{"formula": "Heusler Rh2CuSn", "xc": "DFT (r2SCAN)", "remark": "without LO-TO splitting", "highest phonon wavenumber at q = 0 (without LO–TO splitting) [1/cm]": 210}
{"formula": "PO2", "sg": "Fm-3m", "xc": "DFT (LDA)", "electronic density of states at the Fermi level N(EF) [states/eV per atom]": 0.360, "average Fermi velocity [10⁵ m/s]": 5.116}
{"formula": "Sn4Ge2Se3Te3", "sg": "P3m1", "xc": "DFT-PBEsol", "a [Å]": 4.219, "lattice constant c [Å]": 20.98, "crystal density [g cm⁻³]": 6.364, "mean nearest-neighbour distance [Å]": 2.905, "minimum distance from Te to its nearest neighbors [Å]": 2.877, "largest Te–ligand distance in the first coordination shell [Å]": 3.221}
{"formula": "orthorhombic tridymite (SiO2)", "sg": "C2221", "case": "uniaxially strained by -0.8% along [100]", "xc": "DFT-PBE", "calculated minimum direct energy gap [eV]": 5.558, "lab value": "unstrained SiO2 (P42/mnm): optical gap = 8.75 eV (single crystal, 290 K, optical absorption threshold)"}
{"formula": "SnGeSi2O8", "sg": "P1", "case": "+1.5% uniaxial strain along [001]", "xc": "DFT-PBEsol", "electron band mass [m_0]": 1.03}
{"formula": "NaCoO2", "sg": "Pmmn", "xc": "DFT (r2SCAN)", "DOS within ~0.2 eV of EF [states/eV per atom]": 0.501, "spin polarization ratio near the Fermi energy [%]": -57.03}
{"formula": "ZnO", "sg": "P42/mnm", "case": "+1% uniaxial strain along [001]", "xc": "DFT-PBE", "remark": "without LO-TO splitting", "highest phonon wavenumber at q = 0 (without LO–TO splitting) [1/cm]": 546, "lab value": "ZnO (P63mc): highest zone-centre phonon = 552 cm⁻¹ (the silent B1 mode, at 10 K, by inelastic neutron scattering, on a single crystal)"}
{"formula": "TaNbCo4", "sg": "R-3m", "case": "uniaxially strained by -3% along [1-100]", "xc": "DFT-PBEsol", "DOS within ~0.4 eV of EF [states/eV per atom]": 1.442, "spin polarization ratio near the Fermi energy [%]": -2.14, "maximum site-projected spin moment [μ_B]": 0.137, "energy difference ΔE with respect to the unstrained lattice [meV per atom]": 13.24, "uniaxial stress (+ tensile, − compressive) [GPa]": -11.57}
{"formula": "HfFe6Ge6", "sg": "P6/mmm", "xc": "DFT-PBE", "heat of formation [eV/atom]": -0.25}
{"formula": "HfPtS2Te2", "sg": "Pm", "case": "+2% (001) biaxial strain", "xc": "rev-vdW-DF2", "a [Å]": 6.313, "lattice constant b [Å]": 3.836, "lattice constant c [Å]": 6.064, "crystal density [g cm⁻³]": 7.837, "mean nearest-neighbour distance [Å]": 2.560, "minimum distance from S to its nearest neighbors [Å]": 2.493}
{"formula": "CdMnO2", "sg": "R-3m", "case": "+1.5% (0001) biaxial strain", "xc": "MACE-MPA-0 (machine-learned potential)", "remark": "not the ground state", "energy difference ΔE with respect to the unstrained lattice [meV per atom]": 4.478, "average of the two in-plane principal stresses (tension taken as positive) [GPa]": 3.673}
{"formula": "Nb3Cr2N5", "sg": "C2/m", "case": "+3.6% biaxial strain in the (100) plane, other dimensions held", "xc": "DFT-PBE", "mean nearest-neighbour distance [Å]": 2.136, "minimum distance from N to its nearest neighbors [Å]": 2.076, "largest N–ligand distance in the first coordination shell [Å]": 2.281}
{"formula": "CuCrO2", "sg": "R-3m", "xc": "DFT-PBE", "maximum site-projected spin moment [μ_B]": 2.436, "lab value": "ordered moment = 2.8 μB (for Cr, give or take 0.2, the largest moment of an elliptical helix, at 5 K, by neutron diffraction, on a single crystal)"}
{"formula": "Li", "sg": "Im-3m", "case": "started as I-43d", "xc": "PET-OMat-S (machine-learned potential)", "average volume per atom [Å^3/atom]": 20.2, "lab value": "volume = 21.61 Å³/atom (293 K, diffraction)"}
{"formula": "B2NSb", "sg": "Cmm2", "xc": "PBE+D3(BJ)", "heat of formation [eV/atom]": 0.63}
{"formula": "InGa2P2As", "sg": "P3m1", "case": "at 4 GPa", "xc": "DFT-PBEsol", "average volume per atom [Å^3/atom]": 21.5}